First-principles data

formula	space group	system	functional	remark	result	experiment
TmPt2	Fd-3m	-	r2SCAN0	4f moments left out	magnetization M 0.09 μ_B/atom	-
K2Mo2O7	P-1	-	GGA-PBE	-	total (electronic + ionic) dielectric constant 12.2	static permittivity = 7.5 (ceramic, microwave, conventionally sintered)
TiOBr	Pmmn	-	HSEsol	-	V/N 19.1 Å³/atom	volume = 18.77 Å³/atom (diffraction)
Ba4Ag3Ge20	Pm-3n	-	MS2	-	heat of formation -0.28 eV/atom	-
orthorhombic Th<sub>2</sub>Se<sub>5</sub>	#60	r²SCAN-relaxed geometry	mTASK	-	calculated band-gap energy 1.27 eV	-
LiBH4	Pnma	-	PBE0	-	unit-cell edge length a 7.435 Å; unit cell dimension b 4.369 Å; unit-cell edge length c 6.451 Å	-
α-La<sub>2</sub>S<sub>3</sub>	-	-	r2SCAN+D3	-	heat of formation -2.55 eV/atom	formation enthalpy = -1184.1 kJ/mol, or -2.4545 eV/atom (rhomb, 298 K)
rhombohedral CsYTe<sub>3</sub>O<sub>8</sub>	#148	-	r²SCAN	-	calculated band-gap energy 3.83 eV	-
monoclinic Rb<sub>3</sub>Nb<sub>2</sub>AsSe<sub>11</sub>	#9	-	r2SCAN0	-	calculated lowest direct bandgap 2.96 eV	-
orthorhombic Ba<sub>2</sub>SmInSe<sub>5</sub>	#36	-	r2SCANh	4f levels left out	calculated band-gap energy 2.12 eV	-
ZB InP	-	-	rVV10	-	bulk modulus B 59 GPa	bulk modulus = 71 GPa (cubic)
monoclinic Ca<sub>3</sub>WO<sub>6</sub>	#14	-	PBE+U	-	V/N 13.2 Å³/atom	volume = 12.91 Å³/atom (diffraction)